{"compound": "CsNaCd2Sb2 (cesium sodium cadmium antimonide)", "space_group": "P-3m1, #164", "method": "r2SCAN meta-GGA", "lattice parameter a [angstrom]": 4.879, "c-axis lattice parameter [angstrom]": 9.560, "density ρ [g cm⁻³]": 5.260, "average distance from each atom to its closest neighbor [angstrom]": 3.103, "shortest Cd nearest-neighbour distance [angstrom]": 2.875, "largest Cd–ligand distance in the first coordination shell [angstrom]": 3.417}
{"compound": "Ag7Ga2 intermetallic", "space_group": "P-3m1, #164", "system": "[0001] axis strained uniaxially by +2%", "method": "HSE06 hybrid DFT", "theoretical Eg [eV]": 0.00}
{"compound": "CuSb (copper antimonide)", "space_group": "P21/m, #11", "system": "P = 4 GPa", "method": "r2SCAN meta-GGA", "largest Sb–ligand distance in the first coordination shell [angstrom]": 2.879, "change in cell volume [%]": -3.940}
{"compound": "TaCo5 intermetallic", "space_group": "C2/m, #12", "method": "HSE06 hybrid DFT", "theoretical Eg [eV]": 0.00}
{"compound": "InAlSb2 (indium aluminum antimonide)", "space_group": "P-4m2, #115", "system": "P = 2 GPa", "method": "PBE0@PBE", "theoretical direct band gap [eV]": 1.982}
{"compound": "C7H11NO4", "space_group": "P21, #4", "system": "P = 4 GPa", "method": "rVV10", "lowest Γ-point phonon frequency excluding acoustic modes (imaginary reported as negative) [cm^-1]": 43.87}
{"compound": "UCoGa intermetallic", "space_group": "P-62m, #189", "system": "+0.8% biaxial strain parallel to (0001)", "method": "optB88-vdW+SOC", "magnetic moment per atom [μB per atom]": 0.32, "experimental value": "unstrained UCoGa (P-62m): saturation moment per atom = 0.1867 μB (1.8 K, spontaneous magnetisation along c)"}
{"compound": "La2AgAuSn4 intermetallic", "space_group": "Amm2, #38", "method": "r²SCAN+rVV10+SOC", "average DOS within approximately ±0.2 eV of the Fermi level [states/eV per atom]": 0.356}
{"compound": "Sr3PbCu2O6", "space_group": "P1", "system": "C2 order", "method": "DFT (PBEsol)", "remark": "doubtful", "largest local magnetic moment (spin contribution) [μ_B]": 0.000}
{"compound": "Ga3Al3N4As2", "space_group": "P3m1, #156", "method": "DFT (PBEsol)", "n(193 nm)": 2.190, "k at 193 nm": 2.082}
{"compound": "CsSnBiBr6", "space_group": "P-31c", "method": "DFT-LDA", "hole effective mass mh* harmonically averaged over directions [m_e]": 7.984}
{"compound": "HfTa4C3N", "space_group": "Cm, #8", "system": "[100] axis strained uniaxially by +1%", "method": "r2SCAN meta-GGA", "optical reflectivity at a wavelength of 589 nm [%]": 59.28, "n(589 nm)": 3.266, "n(193 nm)": 2.141}